Computed values

With hybrid DFT (HSE06), we obtain for ordered AlP0.5Sb0.5 (space group P-4m2) (+1.2% uniaxial strain along [100]) a theoretical smallest direct gap of 1.167 eV.
With LDA (VWN), we obtain for ordered Pt2Ge0.5Si0.5 (space group Pmc21) a density of states within about 0.4 eV of the Fermi level of 0.214 states/eV per atom.
With rigid-ion Morse (force field), we obtain for LiNbO3-type ZnGeO3 (space group R3c) (-1% biaxial strain in the (0001) plane) a volume of 9.3 Å³ per atom.
Calculations on WSiC2 (space group Cm) (-0.5% uniaxial strain along [100]) with DFT (r2SCAN) (remark: doubtful: the average over energy may be far from the value at the Fermi level itself, and can even change the other way) yield a density of states within about 0.4 eV of the Fermi level of 0.323 states/eV per atom.
Calculations on a sheet of GaSbBr6 (+6% biaxial strain in its plane) with PBEsol+D3(BJ) yield an electron affinity of 4.76 eV.
Calculations on Cd2Mg2S3Te (space group Pmmm) (at 4 GPa) with DFT (r2SCAN) yield a density of states within about 0.2 eV of the Fermi level of 0.054 states/eV per atom.
With DFT (PBEsol), we obtain for Pd3Al (space group Pm-3m) a volume of 14.3 Å³ per atom.
Calculations on WMoSeSTe2 (space group P3m1) (+4.5% biaxial strain in the (0001) plane) with DFT-LDA yield a theoretical band gap of 0.00 eV.
Calculations on Pb2HfSnO6 (space group Pmm2) (+2% biaxial strain in the (010) plane, other dimensions held) with DFT (PBEsol) yield a theoretical band gap of 2.44 eV.
With DFT (PBE), we obtain for ordered Mg0.6Zn0.4O (space group C2/m) (+1.5% uniaxial strain along [001]) a mean electron mass of 0.28 electron masses.
With PET-MAD-S 1.6 (machine-learned potential), we obtain for rock-salt LaS (space group Fm-3m) (at 2 GPa) a volume of 25.1 Å³ per atom. As measured, LaS (Fm-3m) at ambient pressure has a volume of 25.08 Å³/atom (diffraction).
With DFT (PBEsol), we obtain for AgCrS2 (space group R3m) a hole mass (harmonic mean over directions) of 0.741 m_e and a largest spin moment on one atom of 2.831 μB. Measurements on it find an ordered moment of 2.66 μB (for Cr, at 1.5 K, by neutron diffraction, on a powder).
With DFT (PBE), we obtain for Cr2SiO4 (space group Fddd) (-1.5% uniaxial strain along [001]) a longest distance from Si to its first shell of neighbours of 1.647 Å and a mean transverse strain of 0.792 %.
Calculations on a sheet of Sn3PbO4 (-0.8% uniaxial strain in its plane, at right angles to a shortest lattice vector) with HSE06@PBE yield a theoretical band gap of 3.64 eV.
With Tersoff (force field), we obtain for wurtzite Si0.5Ge0.5 (+2.4% biaxial strain in the (10-10) plane, other dimensions held) an energy relative to the unstrained cell of 15.40 meV/atom and a mean in-plane stress, positive in tension of 4.587 GPa.
With DFT (PBEsol), we obtain for HfZrSe4 (space group R-3m) (at 6 GPa) a volume of 19.7 Å³ per atom.